| formula | symmetry | case | method | remark | result | measured |
|---|---|---|---|---|---|---|
| LiAlH4 | Pbcn, orthorhombic | - | HSE06 | - | calculated band gap 4.21 eV | - |
| Ti5Co5Sn2C3 | I4/mmm | - | r2SCAN | - | bulk modulus K 192 GPa | - |
| Cr4SeS5 | C2, monoclinic | transition: Curie | HSE06 fit to orders, Monte Carlo | - | Curie temperature from HSE06 energy mapping 274 K | - |
| CuAuGeSe3 | Iba2 | - | r2SCAN+rVV10 | - | volume per atom 24.1 Å³ per atom | - |
| PbMnZrO5 | R32, rhombohedral | - | r2SCAN+U+rVV10 | - | formation energy -2.44 eV atom⁻¹ | - |
| Li4CoFeS4 | P3m1 | - | r2SCAN | the magnetic order is undecided | net magnetic moment μ 0.00 μB/atom | - |
| BN | F-43m, cubic | - | r2SCAN | - | bulk modulus K 389 GPa | bulk modulus = 382 GPa (zincblende, angle-dispersive XRD) |
| La3Au5Si2 | P-6m2, hexagonal | spin-unpolarized | r2SCAN | - | density 10.21 g cm⁻³; energy of cohesion 4.59 eV atom⁻¹; total density of states (TDOS) at E_F 0.524 per eV per atom | - |
| RhSbSe3 | Pnma, orthorhombic | - | vdW-DF3-opt2 | - | volume per atom 22.5 Å³ per atom | - |
| Fe9Sn | C2/m, monoclinic | - | r2SCAN | - | net magnetic moment μ 2.34 μB/atom | - |
| Co14Ni | P42/mnm | - | r2SCAN | - | modulus of rigidity 68 GPa; Young's modulus of elasticity 183 GPa | - |
| Cu3Os4O12 | Im-3, cubic | - | r2SCAN | the magnetic order is undecided | maximum local moment m_max 0.81 Bohr magnetons; spontaneous magnetization 0.00 T; magnitude of the spin polarisation of the Fermi-level density of states 0.00 % | - |
| Mn3Si | Pm-3n, cubic | (310) slab | r2SCAN | - | vacuum work function 4.05 eV | - |
| Hf6O12(O2) | P-1, triclinic | - | r2SCAN+rVV10 | - | calculated direct band gap 1.55 eV | - |
| LuYMgSnO6 | P21 | - | r2SCAN | - | density 7.09 g cm⁻³; energy relative to competing phases 41 meV atom⁻¹; energy of cohesion 6.13 eV atom⁻¹ | - |
| PtSn3O5 | Pm | - | r2SCAN+rVV10 | - | volume per atom 12.9 Å³ per atom | - |
| Y4CoPd3Sb4 | P-43m | - | r2SCAN+rVV10 | - | net magnetic moment μ 0.00 μB/atom | - |
| AgCoBr3 | R3c, rhombohedral | - | HSE06 | - | HSE06 mean altermagnetic band splitting 0.031 eV | - |
| CrIrSi2 | P21/c, monoclinic | - | r2SCAN | - | density 9.21 g cm⁻³; energy relative to competing phases 58 meV atom⁻¹; energy of cohesion 5.47 eV atom⁻¹; total density of states (TDOS) at E_F 0.20 per eV per atom | - |
| La2Ge2VN5 | C2, monoclinic | - | r2SCAN | - | volume per atom 15.3 Å³ per atom | - |
| Ba4ZnScOsMoO12 | P4/mmm | - | r2SCAN+U+rVV10 | - | density 7.08 g cm⁻³; energy relative to competing phases 7 meV atom⁻¹ | - |
| ScNi5 | P6/mmm, hexagonal | - | r2SCAN | - | volume per atom 12.5 Å³ per atom | volume = 12.34 Å³/atom (diffraction) |
| Pt2CrO7 | P-3, trigonal | - | r2SCAN+rVV10 | - | volume per atom 12.1 Å³ per atom | - |
| Mg5SiP2 | C2/c, monoclinic | - | r2SCAN+rVV10 | - | calculated direct band gap 0.99 eV | - |
| Cu2ZnMn(AsO4)2 | Pmma, orthorhombic | - | r2SCAN+U | - | volume per atom 11.4 Å³ per atom | - |
| MnFe11B6 | Fmm2, orthorhombic | - | r2SCAN | - | density 7.34 g cm⁻³; energy relative to competing phases 12 meV atom⁻¹; energy of cohesion 5.34 eV atom⁻¹; total density of states (TDOS) at E_F 0.44 per eV per atom | - |
| Nb2CrZnB4 | Pmmm, orthorhombic | - | r2SCAN | - | bulk modulus K 210 GPa | - |
| NiSnTe3 | P-1, triclinic | - | r2SCAN+rVV10 | - | density 6.76 g cm⁻³; energy relative to competing phases 40 meV atom⁻¹; energy of cohesion 3.40 eV atom⁻¹; total density of states (TDOS) at E_F 0.46 per eV per atom | - |
| K2Nd2Sb2O | I4/mmm, tetragonal | - | PBEsol | - | volume per atom 30.8 Å³ per atom | - |
| CoCO3F | P-1 | - | r2SCAN+U+rVV10 | - | maximum local moment m_max 2.63 Bohr magnetons; spontaneous magnetization 0.03 T; E(lowest non-FM order) − E(FM) -10 meV per magnetic atom | - |
| Ga8C | P21/m, monoclinic | - | r2SCAN | - | density 5.89 g cm⁻³; energy relative to competing phases 143 meV atom⁻¹; energy of cohesion 3.23 eV atom⁻¹; total density of states (TDOS) at E_F 0.32 per eV per atom | - |
| MoBe3 | Pm-3m, cubic | - | r2SCAN | - | modulus of rigidity 142 GPa; Young's modulus of elasticity 335 GPa | - |